Ga1 In3 N4 [Pmm2, No. 25] by GGA-PBE -> cell volume per atom 14.4 Å³/atom
Al4 Ga1 Sb5 [R3m, No. 160] by GGA-PBE -> cell volume per atom 30.2 Å³/atom
L12 Pt3Fe [Pm-3m, No. 221] by SevenNet-0 (machine-learned potential) (remark: not the ground state) -> cell volume per atom 14.6 Å³/atom; vs measured: volume = 14.42 Å³/atom (diffraction)
β-NaS, (0001) plane strained biaxially by -0.5% by PET-OMat-S (machine-learned potential) -> cell volume per atom 22.4 Å³/atom; vs measured: unstrained NaS (R-3m): volume = 26.23 Å³/atom (diffraction)
Ni1 S6 Sn1 Y2 [P-6m2, No. 187] by PET-OMat-S (machine-learned potential) -> cell volume per atom 23.5 Å³/atom
Cs2AgSbCl6 double perovskite [Fm-3m] by r²SCAN -> cell volume per atom 30.6 Å³/atom; vs measured: volume = 30.32 Å³/atom (213 K, diffraction)
CsCl-type AgZn, uniaxial strain ε = +2.25% along [110] by MACE-MPA-0 (machine-learned potential) -> cell volume per atom 16.2 Å³/atom; vs measured: unstrained AgZn (Pm-3m): volume = 15.72 Å³/atom (diffraction)
Ge1 O4 Zr1 [P-4m2, No. 115] by GGA-PBE -> cell volume per atom 11.0 Å³/atom; vs measured: Ge1 O4 Zr1 (I41/a): volume = 10.41 Å³/atom (diffraction)
P1 Sn1 [I4mm, No. 107] by DFT-LDA -> cell volume per atom 21.2 Å³/atom
Ge1 S4 Sc2 [I-4m2, No. 119] by GGA-PBEsol -> cell volume per atom 19.9 Å³/atom
C1 In2 N1 [R-3m, No. 166] by GGA-PBE -> cell volume per atom 13.6 Å³/atom
CsCl-type SiRu [Pm-3m] by GGA-PBE -> cell volume per atom 12.7 Å³/atom
NaLaHf2O6 [P4/mmm], at 9 GPa by PET-OMAD-S+D3(BJ) (machine-learned potential) -> cell volume per atom 12.8 Å³/atom
β-tin Ge [I41/amd, No. 141] by MS2 -> cell volume per atom 18.2 Å³/atom; vs measured: Ge (Fd-3m): volume = 22.64 Å³/atom (298 K, diffraction)
Ni4SiGeO8 [F-43m], -3% biaxial strain in the (001) plane by CHGNet 0.3.0 (machine-learned potential) -> cell volume per atom 9.7 Å³/atom
Ti3C2Al MAX phase by DFT-LDA -> cell volume per atom 12.1 Å³/atom
ZB GaAs by MS2 -> cell volume per atom 23.0 Å³/atom; vs measured: volume = 22.59 Å³/atom (diffraction)
PbAl2ZrO6 [P4/mmm] by GGA-PBEsol -> cell volume per atom 10.2 Å³/atom
Ag2 Al3 Co1 [P3m1, No. 156], uniaxial strain ε = -1% along [1-100] by EAM (force field) (remark: doubtful: it relaxed to a cell whose proportions differ from the given one's by over 8%) -> cell volume per atom 15.8 Å³/atom
Ag1 Al10 Cu1 Nb2 Ta2 [I4/mmm, No. 139], (001) plane strained biaxially by +1% by GGA-PBE -> cell volume per atom 16.4 Å³/atom
Ir1 Li2 O3 [C2/m, No. 12] by vdW-DF-cx -> cell volume per atom 12.9 Å³/atom
Ti2V2Si3Ge [Pm] by r²SCAN -> cell volume per atom 14.2 Å³/atom
Ag1 In1 [P-6m2, No. 187] by PET-MAD-S 1.6 (machine-learned potential) -> cell volume per atom 20.7 Å³/atom
Co4 Fe5 Ni3 Pt2 [P4mm, No. 99], uniaxial strain ε = +1.5% along [001] by GGA-PBE -> cell volume per atom 12.1 Å³/atom